Simulation summary

Task: estimate the DFT (PBE) result for a sheet of SnMgO2 (remark: doubtful).
Answer: E_vac − E_VBM 3.78 eV

Q: What does HSE06@PBE give for Rb₄Se₄Zr (No. 215) (+1% biaxial strain parallel to (110))?
A: The calculated minimum direct band gap is 3.583 eV.

Task: estimate the LAK result for FeGe₄Mn₃ (No. 146) (external pressure of 6 GPa).
Answer: magnetization M 1.15 Bohr magnetons per atom

Task: estimate the DFT (PBEsol) result for Ba₂I₂O (No. 65).
Answer: formation enthalpy -2.14 eV/atom

Task: estimate the DFT-LDA result for a nanosheet of ordered MoTe₁.₅S₀.₅ (biaxial strain ε_∥ = +4.8%) (remark: without LO-TO splitting).
Answer: maximum zone-center phonon frequency (no LO-TO splitting) 364 cm^-1

Q: What does MACE-MPA-0 (machine-learned potential) give for Ba2TiPbO6 (P4/mmm)?
A: The K_0 is 123 GPa.

Task: estimate the DFT (PBEsol) result for NaORb (No. 129).
Answer: volumetric mass density 3.072 g/cc, average nearest-neighbor distance 2.341 Å, a-axis lattice constant 4.576 Å, cell length c 6.426 Å and mean first-shell distance at the Na site 2.134 Å

Task: estimate the PET-MAD-S 1.6 (machine-learned potential) result for Au₄CdK₂S₄ (No. 72).
Answer: formation enthalpy -0.71 eV/atom

Q: What does WC give for LaSnZn (No. 46)?
A: The average DOS within approximately ±0.2 eV of the Fermi level is 0.596 states/eV per atom.

Task: estimate the PET-OMat-S+D3(BJ) (machine-learned potential) result for Cl₁₂Cs₄LiNaSb₂ (No. 139) ([001] axis strained by -3%, remaining dimensions unchanged).
Answer: strain energy E_s 5.118 meV/atom and uniaxial stress σ (positive in tension) -1.899 GPa

Q: What does MACE-MPA-0 (machine-learned potential) give for AlN₃Sc₂ (No. 71)?
A: The min. optical phonon freq. at Γ (imag. as negative) is 108.4 cm^-1.

Q: What does SevenNet-l3i5 (machine-learned potential) give for Cd₄S₃SnTe₂ (No. 107) (remark: doubtful: it relaxed to a cell whose proportions differ from the given one's by over 8%)?
A: The formation enthalpy is -0.40 eV/atom.

Q: What does DFT (PBE) give for GeMoSi₃W (No. 38) (-0.75% [001] uniaxial strain)?
A: The a-axis lattice constant is 4.609 Å, the b lattice parameter is 4.606 Å, the cell length c is 7.909 Å, the volumetric mass density is 8.638 g/cc, the average nearest-neighbor distance is 2.612 Å and the shortest W–neighbor distance in the first coordination shell is 2.622 Å.

Task: estimate the r2SCAN meta-GGA result for Cd2HgS3 (P3m1) (+2% biaxial strain in the (0001) plane, other dimensions held).
Answer: calculated bandgap energy 0.48 eV

Q: What does PET-OMat-S (machine-learned potential) give for ordered Zn₀.₅Hg₀.₅S (No. 156)?
A: The volume is 23.4 Å3/atom.

Q: What does PBE0@PBE give for Cs₂I₆LaLi (No. 225)?
A: The calculated minimum direct band gap is 5.068 eV.

Task: estimate the PET-OMat-S (machine-learned potential) result for AsIn₃NP (No. 156).
Answer: formation enthalpy 0.03 eV/atom

Task: estimate the CHGNet 0.3.0 (machine-learned potential) result for rhombohedral double perovskite Ba₂BiO₆Ta (+1.5% biaxial strain parallel to (101̄0)).
Answer: strain energy E_s 1.203 meV/atom and half-trace of the in-plane stress tensor (compression negative) 1.570 GPa

Task: estimate the DFT (PBEsol) result for B₂CoPt (No. 31) (cell parameters taken from FeCoB₂).
Answer: calculated bandgap energy 0.00 eV

Task: estimate the DFT (PBEsol) result for α-B₆O.
Answer: conduction-band effective mass 0.33 m_0

Q: What does PW91 give for hexagonal WSi2 (P6422) (remark: doubtful: so small a gap may close between the k-points)?
A: The calculated bandgap energy is 0.02 eV.
In experiments on WSi2 (hexagonal, P6222), the band gap is 0.4 eV (film, from temperature dependence of resistivity, resistivity versus temperature).

Q: What does r2SCAN+SOC give for Ir₃Pa (No. 221) (+1.2% biaxial strain parallel to (001))?
A: The average DOS within approximately ±0.2 eV of the Fermi level is 0.441 states/eV per atom, the average Fermi velocity is 6.152 10⁵ m/s, the strain energy E_s is 6.737 meV/atom and the half-trace of the in-plane stress tensor (compression negative) is 5.248 GPa.

Task: estimate the DFT (PBE) result for simple cubic Ge (Pm-3m).
Answer: volume 19.9 Å3/atom
Experiment gives Ge (Fd-3m) a volume of 22.63 Å³/atom (298 K, diffraction).

Task: estimate the DFT (PBEsol) result for TaGe (F-43m).
Answer: average DOS within approximately ±0.2 eV of the Fermi level 0.802 states/eV per atom and average Fermi velocity 3.926 10⁵ m/s

Task: estimate the HSE06 hybrid DFT result for LaNbO₆Sr₂ (No. 87).
Answer: calculated minimum direct band gap 4.755 eV

Q: What does DFT (PBE) give for C₅Ti₄W (No. 166)?
A: The average DOS within approximately ±0.2 eV of the Fermi level is 0.251 states/eV per atom.

Q: What does optB88-vdW give for ReS₂Se₂W (No. 187)?
A: The formation enthalpy is -0.48 eV/atom.

Task: estimate the SevenNet-0 (machine-learned potential) result for C₆Si₅Zr (No. 156) (remark: doubtful: the cell is unstable against strain in DFT).
Answer: K_0 203 GPa

Task: estimate the r2SCAN meta-GGA result for ordered Ge₂.₅Si₀.₅N₄ (No. 82) (+6.75% [100]/[001] shear strain).
Answer: strain energy E_s 26.72 meV/atom and shear stress σ_s 11.55 GPa

Task: estimate the DFT (PBEsol) result for RhCd2 (P4/mmm) (+1.6% biaxial strain in the (001) plane).
Answer: a-axis lattice constant 4.589 Å, cell length c 2.959 Å, volumetric mass density 8.734 g/cc, average nearest-neighbor distance 2.730 Å, shortest Cd–neighbor distance in the first coordination shell 2.730 Å and maximum distance from Cd to its first-shell neighbors 3.245 Å

Q: What does HSE06 hybrid DFT give for MgN₂Sn (No. 160)?
A: The calculated minimum direct band gap is 0.706 eV.
In the lab, MgN2Sn (alloy, Fm-3m) shows a band gap of 2.3 eV.

Task: estimate the DFT-LDA result for In₂N₄ScY (No. 10).
Answer: In-site bond length averaged over the 6 nearest neighbours 2.329 Å